compound & symmetry & case & functional & remark & cell volume per atom [Å³ per atom] & experimental value \\
\hline
CB4Cl6O & R3m & - & rev-vdW-DF2 & - & 21 & volume 22.69 Å³/atom (292 K, diffraction) \\
Co3Ni & P-6m2 & - & PET-OMat-S (machine-learned potential) & - & 11 & - \\
Be2Hg3Se2Te3 & R3m & - & r2SCAN & - & 28 & - \\
CBrN & I4mm & - & r2SCAN+D3(BJ) & - & 26 & - \\
CuAl3As2Te2 & P-4m2 & - & PET-OMat-S (machine-learned potential) & - & 26 & - \\
C11H13ClN2O & P-1 & - & r2SCAN+D3(BJ) & - & 9 & volume 9.93 Å³/atom (296 K, diffraction) \\
ordered Au2Se0.5S0.5 & R-3m & - & r2SCAN & doubtful: it relaxed to a cell whose proportions differ from the given one's by over 8% & 19 & - \\
rock-salt CdTe & Fm-3m & +1.5% biaxial strain in the (110) plane & HSE06 & - & 28 & unstrained CdTe (F-43m): volume 34.01 Å³/atom (diffraction) \\
Ga2Al2B3As7 & R3m & - & HSE06 & - & 19 & - \\
ZrNi8 & I4/mmm & alternating spin-up and spin-down (001) planes & r2SCAN & - & 12 & - \\
spinel CuCr2Se4 & - & under uniaxial strain of -0.75% in the [111] direction & PBEsol & - & 19 & unstrained CuCr2Se4 (Fd-3m): volume 19.72 Å³/atom (293 K, diffraction) \\
YTiPd6 & Pmm2 & - & PBEsol & - & 16 & - \\
PtFe4Ni3 & C2 & +4.5% uniaxial strain along [100] & PET-OMat-S (machine-learned potential) & - & 12 & - \\
Ag2NiAu & P4/mmm & - & EAM (force field) & - & 16 & - \\
PbSn2Mg2Te5 & I4mm & - & PET-OMat-S (machine-learned potential) & - & 31 & - \\
NiVO4 & P2/c & at a pressure of 4.5 GPa & PBEsol & - & 9 & - \\
CuCr5Se8 & F-43m & - & PET-OMat-S (machine-learned potential) & - & 21 & - \\
L10 VRh & - & - & LDA & - & 13 & volume 13.58 Å³/atom (diffraction) \\
Zr2Cu2GeSiSb2 & P-4m2 & - & PET-OMat-S (machine-learned potential) & - & 19 & - \\
zirconium germanate (ZrGeO4) & P4/nbm & - & r2SCAN & - & 10 & ZrGeO4 (I41/a): volume 10.41 Å³/atom (diffraction) \\
Ta2MoSiC4 & P3m1 & - & MACE-MPA-0 (machine-learned potential) & - & 13 & - \\
BiAs2ScSe2Te4 & Pm & - & rev-vdW-DF2 & - & 28 & - \\
Al4N2AsSb & P3m1 & at 10 GPa & PBEsol & - & 14 & - \\
Ru4Cu5Al3 & P3m1 & - & MACE-MPA-0 (machine-learned potential) & - & 13 & - \\